## monoclinic HfGe2Si3N8 in Pm, monoclinic
MACE-MPA-0 (machine-learned potential) results
ΔEf: -0.77 eV/atom

## W5S6Se4 in Cm, -2.4% biaxial strain in the (001) plane
r²SCAN+D3(BJ) results
calculated energy band gap: 1.07 eV

## orthorhombic YRe2SiC in Cmcm, orthorhombic
DFT (PBE) results
DOS near EF (about ±0.2 eV): 0.421 states/eV per atom

## rhombohedral Sn2Pb5Si in R3m, rhombohedral
DFT (PBE) results
ΔEf: 0.27 eV/atom

## Sn6PAs3 in R-3m
DFT (PBE) results
remark: doubtful
DOS near EF (about ±0.2 eV): 0.277 states/eV per atom

## Al4SeS3 in P3m1, on the lattice of Ga4SeS3
PBE+D3(BJ) results
total (electronic + ionic) dielectric constant: 8.2

## WMoS4 in P-6m2, -2.4% uniaxial strain along [11-20]
PET-OMAD-S+D3(BJ) (machine-learned potential) results
E_strained − E_unstrained: 7.360 meV/atom
uniaxial stress (tension positive): -6.045 GPa

## monoclinic ordered In0.4Ga0.6As in C2, monoclinic
PET-MAD-S 1.6+D3(BJ) (machine-learned potential) results
isotropic shear modulus μ (Hill approximation): 34.57 GPa
modulus of elasticity (Hill average): 87.28 GPa
νH: 0.263
empirically estimated Vickers hardness: 5.220 GPa
polycrystalline P-wave velocity: 4.417 km/s
transverse elastic wave velocity in the polycrystal: 2.506 km/s

## ReWSe4 in P-6m2
DFT (LDA) results
net spin moment: 0.00 μ_B/atom

## γ-CuCl
DFT (PBE) results
remark: without LO-TO splitting
highest phonon wavenumber at q = 0 (without LO–TO splitting): 133 cm⁻¹
expt.: highest zone-centre phonon 173 cm⁻¹ (single crystal, 80 K, Raman)

## orthorhombic W2O3S3 in Cmmm, orthorhombic
DFT (r2SCAN) results
remark: doubtful: it includes the strain energy of another functional's geometry
ΔEf: -1.14 eV/atom

## Ruddlesden-Popper Sr2MoO4, (001) in-plane biaxial strain of -3%
DFT (PBEsol) results
volume per atom: 13.3 A^3/atom